First-principles data

Sr2Cr3As2O2 [I-4m2, tetragonal] (biaxially strained by -3% in the (001) plane, cell otherwise fixed) was studied in r2SCAN, where its electronic density of states near the Fermi level (within about 0.2 eV) equals 0.340 states/eV per atom, its spin polarization near the Fermi level equals 26.01 %, its largest single-site spin moment (m_max) equals 3.188 μ_B, its elastic strain energy equals 25.51 meV/atom and its average in-plane stress (σxx + σyy)/2 (tensile > 0) equals -8.618 GPa. In experiments on unstrained Sr2Cr3As2O2 (I4/mmm), the ordered moment is 2.68 μB (for Cr, neutron powder diffraction).

Within r2SCAN+D3(BJ), InGaS3 [P63/mmc, hexagonal] is found to have a harmonic average of the effective mass of holes over crystal directions of 0.154 m_e.

Within PET-OMat-S (machine-learned potential), Ta2WMoN4 [Amm2] is found to have an enthalpy of formation of -0.8 eV atom⁻¹.

Within rev-vdW-DF2, Ba2ZnCu [P4/mmm, tetragonal] (remark: doubtful: it includes the strain energy of another functional's geometry) is found to have an enthalpy of formation of -0.1 eV atom⁻¹.

CaSc2In3 [P2/m, monoclinic] was studied in optB88-vdW, where its electronic density of states near the Fermi level (within about 0.4 eV) equals 0.826 states/eV per atom.

ThOI2 [Cm, monoclinic] was studied in BEEF-vdW, where its V/N equals 31 A^3/atom.

La3Ag [P4/mmm, tetragonal] was studied in rMS-RPBEl, where its electronic density of states near the Fermi level (within about 0.2 eV) equals 1.418 states/eV per atom and its mean carrier speed at the Fermi energy equals 3.016 10⁵ m/s.

Within PBEsol, TiHf3Mo2C3 [P3m1, trigonal] (at the lattice parameters of TiNb3Mo2C3) is found to have an electronic density of states near the Fermi level (within about 0.2 eV) of 0.949 states/eV per atom.

ZrPS [P4/nmm, tetragonal] was studied in optB86b-vdW, where its enthalpy of formation equals -1.4 eV atom⁻¹.

Within SG4, CaPdO3 [P6322, hexagonal] is found to have a C33 of 298.9 GPa, a C44 of 48.26 GPa, a Poisson's ratio from the Hill-averaged bulk and shear moduli of 0.308, a longitudinal wave velocity of the polycrystalline aggregate of 5.859 km/s, an aggregate shear-wave velocity VS of 3.086 km/s and an elastic-constant Debye temperature TD of 432.1 K.

Ba6NaCd2In3 [Immm, orthorhombic] was studied in BEEF-vdW (remark: doubtful: it includes the strain energy of another functional's geometry), where its enthalpy of formation equals -0.3 eV atom⁻¹.

zinc-blende CdSe (under biaxial strain of +3% in the (111) plane) was studied in r2SCAN, where its V/N equals 30 A^3/atom. When unstrained CdSe (P63mc) is measured, the volume is 28.05 Å³/atom (diffraction).

Within PET-MAD-S 1.6 (machine-learned potential), Fr2NaScBr2Cl4 [I4/mmm] is found to have a lowest ω_opt(Γ) (< 0 if imaginary) of 34.33 cm^-1.

Within PBEsol, PbSnSSe [R3m, rhombohedral] is found to have a V/N of 26 A^3/atom.

ScNbO4 [C2/c, monoclinic] was studied in PBEsol, where its CBM effective mass equals 1.37 m_e.

Within SevenNet-0+D3(BJ) (machine-learned potential), IrSnTe [P21/c, monoclinic] is found to have an enthalpy of formation of -0.4 eV atom⁻¹.

NaLiSrSiO4 [I-4, tetragonal] (under biaxial strain of -3% in the (001) plane) was studied in r2SCAN+D4, where its computed lowest direct band-gap energy E_dir equals 5.847 eV.

Within r2SCAN+D3(BJ)-ATM, KCd2InSe4 [I-42m] (remark: doubtful: it relaxed to a cell whose proportions differ from the given one's by over 8%) is found to have a lowest ω_opt(Γ) (< 0 if imaginary) of 41.50 cm^-1, an average high-frequency dielectric constant of 6.258 and a static refractive index n(0) averaged over directions of 2.502.

Within r2SCAN+rVV10, Au3InAl2 [P4/mmm, tetragonal] is found to have an electronic density of states near the Fermi level (within about 0.2 eV) of 0.350 states/eV per atom.

Within PBEsol, Cs4TlCl5 [I4] (+2.4% uniaxial strain along [100], other dimensions held) is found to have a static dielectric constant ε0 of 11.

MgWS4 [C2/c, monoclinic] was studied in rVV10, where its lowest ω_opt(Γ) (< 0 if imaginary) equals -43.58 cm^-1.

Sb2S2Se [R3m, rhombohedral] was studied in v2-sregTM, where its CBM effective mass equals 0.27 m_e.

Within BEEF-vdW, Na5Ga2 [R-3m, rhombohedral] is found to have an electronic density of states near the Fermi level (within about 0.2 eV) of 0.527 states/eV per atom.

HfTiIn [P4/nmm, tetragonal] (at the lattice parameters of HfZrIn) was studied in LDA, where its electronic density of states near the Fermi level (within about 0.2 eV) equals 1.075 states/eV per atom.

Within r2SCAN, Al3PTe2 [I4/mmm, tetragonal] (remark: doubtful: this method may have relaxed the cell to another structure than the given one) is found to have a lowest ω_opt(Γ) (< 0 if imaginary) of 46.17 cm^-1.

ordered Sr0.5Ca0.5N2 [C2, monoclinic] (uniaxially strained by +1% along [010]) was studied in HSE06, where its V/N equals 14 A^3/atom.

Within HSE06, PdAgC2 [R-3m, rhombohedral] is found to have a lowest ω_opt(Γ) (< 0 if imaginary) of 65.13 cm^-1.

Within r2SCAN, Cu4ZrS4 [I-42m, tetragonal] (remark: doubtful) is found to have a birefringence (ne − no) of -0.046.

Within PBEsol, CaTiPt2Ge [I-4m2] is found to have an electronic density of states near the Fermi level (within about 0.2 eV) of 0.725 states/eV per atom, a GH of 33.33 GPa, a VRH-averaged elastic modulus E of 91.94 GPa, a C11 of 143.0 GPa, a C12 of 106.3 GPa and a C13 of 114.8 GPa.

MgAl2SnO6 [R3, rhombohedral] was studied in SevenNet-l3i5 (machine-learned potential), where its V/N equals 10 A^3/atom.

HfNbCN [R3m, rhombohedral] was studied in PBEsol, where its basal-plane resistivity due to electron-phonon scattering at 300 K equals 21.36 μΩ-cm, its phonon-limited electrical resistivity ρc at 300 K equals 32.77 μΩ-cm, its electron-phonon mass enhancement parameter λ equals 0.749 and its electron MFP at 300 K equals 3.902 nm.

Zn6Te5Se [Cm, monoclinic] was studied in HSE06, where its maximum phonon frequency at Γ (simulation cell) equals 204.1 cm^-1.